When RhCo5Ir3 (Imm2) is calculated with EV93, the net spin moment is 0.90 Bohr magnetons per atom.
When CuFeS2 (P-4m2, #115) is calculated with r2SCAN+SOC (remark: doubtful), the N(E) within ~0.2 eV of EF is 0.873 states/eV per atom.
We ran DFT (r2SCAN) on HfZr3Ti3Sn (P3m1) and found that its calculated electronic band gap is 0.00 eV.
We ran B1WC on SrFeBi2O6 (R3, #146) and found that its net spin moment is 0.40 Bohr magnetons per atom.
We ran DFT-PBEsol on MgMnIrPt (F-43m, #216) (remark: not the ground state) and found that its bulk modulus B is 184 GPa.
We ran LAK on ZrPdAgTl (F-43m, #216) and found that its N(E) within ~0.2 eV of EF is 0.349 states/eV per atom and its mean Fermi speed is 5.303 10⁵ m/s.
When GeO2 (P6322, #182) is calculated with WC, the volume per atom is 17.3 Å³ per atom. As measured, GeO2 (P42/mnm) has a volume of 9.21 Å³/atom (diffraction).
We ran DFT-PBEsol on CoNi7Si2Ge2 (Pm, #6) and found that its formation enthalpy is -0.48 eV atom⁻¹.
When CuTlTe2 (P-4m2, #115) is calculated with rSCAN, the formation enthalpy is -0.18 eV atom⁻¹. Experimentally, CuTlTe2 (phase not stated) has a formation enthalpy of -72.6 kJ/mol (298 K, EMF).
When Mg2Hg4SSe5 (P3m1) (-2% biaxial strain in the (0001) plane) is calculated with SevenNet-l3i5 (machine-learned potential), the strain energy per atom is 5.438 meV/atom and the direction-averaged in-plane stress σip (positive for tension) is -1.524 GPa.
We ran DFT (r2SCAN) on FeRuAg2O8 (I-4) and found that its volume per atom is 12.2 Å³ per atom.
When BaLuTe2Br (P4/mmm) is calculated with WC, the electron effective mass is 0.20 m_e.